{"compound": "CrFeH", "space_group": "Pmma", "system": "+0.75% biaxial strain in the (100) plane", "method": "r²SCAN", "average volume per atom [A^3/atom]": 7.8}
{"compound": "ordered InAs0.375Sb0.625", "space_group": "C222", "system": "uniaxial strain ε = -2.4% along [100]", "method": "PET-OMat-S (machine-learned potential)", "average volume per atom [A^3/atom]": 25.9}
{"compound": "Ru8Si", "space_group": "I4/mmm", "method": "r²SCAN", "average volume per atom [A^3/atom]": 13.5}
{"compound": "IrSb", "space_group": "P63mc", "method": "r²SCAN", "average volume per atom [A^3/atom]": 24.8}
{"compound": "Ba2Lu2O5", "space_group": "C2/m", "method": "MACE-MPA-0 (machine-learned potential)", "average volume per atom [A^3/atom]": 18.3}
{"compound": "V2Se3", "space_group": "C2/m", "system": "uniaxial strain ε = -0.8% along [010]", "method": "r2SCAN+D3(BJ)", "average volume per atom [A^3/atom]": 19.3}
{"compound": "ReSTe", "space_group": "P63mc", "method": "rev-vdW-DF2", "average volume per atom [A^3/atom]": 20.7, "experiment": "ReSTe (F-43m): volume = 21.19 Å³/atom (diffraction)"}
{"compound": "C4Cl3CoO4Si", "space_group": "R3", "method": "LDA", "average volume per atom [A^3/atom]": 17.1}
{"compound": "TaPt2Al5", "space_group": "I4/mmm", "method": "r2SCAN+rVV10", "average volume per atom [A^3/atom]": 15.2}
{"compound": "TaW6Al", "space_group": "R-3m", "method": "EAM (force field)", "average volume per atom [A^3/atom]": 16.5}
{"compound": "ordered Ba0.5Sr0.5Cl2", "space_group": "P4/mmm", "method": "r2SCANh", "average volume per atom [A^3/atom]": 30.6}
{"compound": "SiSn", "space_group": "P-3m1", "method": "PBEsol", "average volume per atom [A^3/atom]": 26.9}
{"compound": "FeNiF6", "space_group": "R-3", "method": "PBEsol", "average volume per atom [A^3/atom]": 11.8}
{"compound": "HfTiMoS6", "space_group": "R3", "method": "r2SCAN+rVV10", "average volume per atom [A^3/atom]": 20.0}
{"compound": "Sc2In3AlN6", "space_group": "P3m1", "method": "SevenNet-l3i5 (machine-learned potential)", "average volume per atom [A^3/atom]": 11.8}
{"compound": "BaAlGeH", "space_group": "P3m1", "method": "LDA", "average volume per atom [A^3/atom]": 20.1, "experiment": "volume = 21.32 Å³/atom (300 K, diffraction)"}